DFT results

Task: estimate the r2SCAN result for pentlandite-type Co9Se8.
Answer: bulk modulus 51 GPa

Task: estimate the r2SCAN result for PTi3 (P42/n, No. 86).
Answer: bulk modulus 150 GPa

Q: What does r2SCAN+rVV10 give for CdPtSeO6 (P-31c)?
A: The atomic volume is 11.6 Å³/atom.

When GeO2 (rutile, P42/mnm) is measured, the band gap is 4.68 eV (10 K, optical absorption).
Q: What does HSE06 give for cristobalite-type GeO2 (P41212, No. 92)?
A: The computed min. direct gap is 5.45 eV.

Q: What does r2SCAN+rVV10 give for N3PSi (Pmn21, No. 31)?
A: The G-modulus is 116 GPa and the E-modulus is 276 GPa.

Task: estimate the PBEsol result for the CoNb4Si (211) surface (P4/mcc, No. 124) (non-spin-polarized).
Answer: surface energy γ 2.63 J/m²

Q: What does r2SCAN give for Ag5BaLa4 (P4/mmm, No. 123)?
A: The atomic volume is 28.9 Å³/atom.

Measurements on RuTi (Pm-3m) find a formation enthalpy of -154 kJ/mol (calorimetry).
Task: estimate the r2SCAN result for B2 RuTi.
Answer: formation energy from the elements -0.83 eV/atom

Q: What does r2SCAN give for BNi4Y (P6/mmm, No. 191)?
A: The net magnetic moment μ is 0.00 Bohr magnetons per atom.

Q: What does r2SCAN+rVV10 give for ordered Ba0.5Ca0.5Te2 (P4/nbm, No. 125)?
A: The bulk modulus is 37 GPa.

Q: What does r2SCAN give for the (310) surface of Fe3Co7 (C2/m)?
A: The WF is 4.46 eV.

Q: What does r2SCAN+U give for La2Ni2O5 (C2/c, No. 15)?
A: The net magnetic moment μ is 0.00 Bohr magnetons per atom.

Q: What does HSE06 give for B2BaO6Zr (R-3c, No. 167)?
A: The computed min. direct gap is 6.03 eV.

Q: What does r2SCAN give for CeCo9Ge4 (I4/mcm, No. 140)?
A: The atomic volume is 13.2 Å³/atom.

Task: estimate the r2SCAN+rVV10 result for Bi4GeTe7 (P-3m1).
Answer: atomic volume 33.5 Å³/atom

Q: What does r2SCAN give for Ca4TeS3 (Pm-3m)?
A: The formation energy from the elements is -2.23 eV/atom.

Task: estimate the r2SCAN result for the (110) surface of half-Heusler TiPtGe (F-43m).
Answer: surface energy γ 2.13 J/m²

Q: What does derived from G0W0@HSE06 give for Rb2Ge2Se5 (C2/c)?
A: The Eg(G0W0) − Eg(HSE06) is 0.89 eV.

Q: What does r2SCANh give for O4Ti2V (C2/m, No. 12)?
A: The highest magnetic moment on any atom is 2.09 μ_B, the net magnetization is 0.00 T and the energy change from FM to the most stable non-FM ordering is -28 meV per magnetic atom.

Task: estimate the HSEsol result for FeMnO6Y2 (P21/c, No. 14) (remark: the magnetic order is undecided).
Answer: net magnetic moment μ 0.10 Bohr magnetons per atom

Task: estimate the r2SCAN result for the full-Heusler BiLi2Tl (110) surface.
Answer: surface energy γ 0.39 J/m²

Q: What does r2SCAN+rVV10 give for the ordered Mg0.4Cd0.2Zn0.4Te (001) surface (I-4m2, No. 119) (remark: may be polar)?
A: The surface energy γ is 1.38 J/m².

Q: What does r2SCAN give for the Al4Li3Rh (100) surface (I4/mmm, No. 139)?
A: The WF is 3.69 eV.

Q: What does r2SCAN give for MnRu3 (P63/mmc, No. 194) (non-spin-polarized)?
A: The density is 11.63 g/cm³, the cohesion energy is 5.40 eV/atom and the density of states at the Fermi level is 0.842 per eV per atom.